At the LAK level, W$_{2}$Se$_{3}$Te (C2/m) (remark: doubtful) shows a conduction-band effective mass of 0.55 mₑ.

According to DFT-r2SCAN, a sheet of 2H-TaS2 (P63/mmc) (2 layers) has a WF of 6.1 eV. Experimentally, TaS2 (P63/mmc) has a work function of 5.6 eV.

According to DFT (LDA), LuIn$_{3}$ (Pm$\bar{3}$m) has an a of 4.470 Å, a crystal density of 9.659 g/cc, a mean nearest-neighbour distance of 3.161 Å and a shortest interatomic distance of 3.161 Å. Measurements on LuIn3 (Pm-3m) find a = 4.553 Å (diffraction).

At the DFT-PBE level, a neutral As monovacancy in filled skutterudite LaOs$_{4}$As$_{12}$ (34 atoms/cell) shows a DOS near E$_{F}$ (about ±0.4 eV) of 0.227 states/eV per atom.

According to optB86b-vdW, a neutral S-on-Pb antisite in rock-salt PbS (32 atoms/cell) has a net spin magnetic moment per cell of 2 Bohr magnetons and a maximum atom-resolved spin moment of 0.539 Bohr magnetons.

At the DFT-PBEsol level, MgHgTe$_{2}$(11$\bar{2}$0) (R3m) (6.9 Å slab) shows a surface energy γ of 0.3 J/m^2.

According to DFT-PBEsol, MoP (P-6m2) (remark: doubtful: it includes the strain energy of another functional's geometry) has a formation energy per atom of -0.8 eV per atom.

At the DFT-PBEsol level, Bi substituting for Pb in PbCdSe2 (R-3m) (1 in 7) (remark: doubtful) shows a substitution energy of 0.7 eV.

At the rev-vdW-DF2 level, a sheet of BiSbTe3 (C2/m) (1 layer) shows an EA of 4.4 eV.

At the PET-MAD-S 1.6 (machine-learned potential) level, NaCl-type TlBr shows a cell volume per atom of 37 Å^3/atom. In experiments on TlBr (Pm-3m), the volume is 31.52 Å³/atom (diffraction).

At the HSE06@PBE level, AlTaO$_{4}$(110) (I4$_{1}$md) (4.6 Å slab) shows an EA of 3.6 eV.

According to DFT-PBEsol, KFe2As2 (I4/mmm) has a total magnetic moment per atom of 0.3 Bohr magnetons per atom.

According to DFT-PBE, Zr$_{3}$MoN$_{4}$ (P$\bar{6}$m2) has a bulk modulus K of 262 GPa.

According to DFT-r2SCAN, a 2D slab of BN (Fmm2) (2-layer) has a computed E$_{g}$^dir of 5.015 eV. Experiment gives BN (hexagonal (layered), P63/mmc) a smallest direct gap of 6.42 eV (film, 300 K, photocurrent excitation spectroscopy).

According to vdW-DF-cx, VWSi$_{4}$(010) (Cmmm) (15.6 Å slab) (remark: doubtful: it includes the strain energy of another functional's geometry) has a surface energy γ of 2.7 J/m^2.

At the DFT-PBEsol level, L12 Ni$_{3}$Mn(111) (8.1 Å slab) shows a WF of 5.0 eV.

At the DFT (LDA) level, MgZnO$_{2}$(11$\bar{2}$0) (R3m) (8.2 Å slab) shows a computed E$_{g}$^dir of 1.937 eV. Experimentally, MgZnO2 (alloy, P63mc) has a band gap of 4.5 eV (film).

According to PET-OMAD-S (machine-learned potential), a Nb-for-W substitution in tetragonal WSi$_{2}$ (I4/mmm) (-2.4% (001) epitaxial strain, dopant fraction 1/9) has a substitution energy of -0.3 eV.

At the DFT-PBEsol level, a neutral Ru-on-Co antisite in RuCoAl$_{2}$ (P4/mmm) (pure-element reservoirs, 32-atom supercell) shows a formation energy E$_{f}$ of 0.0 eV.

According to DFT-PBE, a neutral native N interstitial in gamma-Si$_{3}$N$_{4}$ (Fd$\bar{3}$m) (28 atoms/cell) (remark: doubtful) has a net spin magnetic moment per cell of 0.500 Bohr magnetons and a maximum atom-resolved spin moment of 0.105 Bohr magnetons.

At the DFT-PBE level, a Co-for-Cr substitution in Rb$_{2}$KCrF$_{6}$ (Fm$\bar{3}$m) (sublattice concentration 1/4) shows an a of 8.975 Å, an average nearest-neighbor distance at the 6-coordinate dopant site of 1.977 Å and a relative change in volume per atom of 0.222 %.

At the HSE06@PBE level, SiSn(0001) (R$\bar{3}$m) (H-terminated 20.6 Å slab) shows an EA of 3.6 eV.

According to DFT-PBEsol, VNbO$_{4}$(100) (Imm2) (8.0 Å slab) (remark: doubtful) has a DOS near E$_{F}$ (about ±0.2 eV) of 0.254 states/eV per atom and a DOS spin polarization near E$_{F}$ of 99.77 %.

According to DFT-PBEsol, a neutral Si monovacancy (site 3 of 3) in NbSi$_{3}$C$_{4}$ (P3m1) (32 atoms/cell) has a DOS near E$_{F}$ (about ±0.4 eV) of 0.286 states/eV per atom.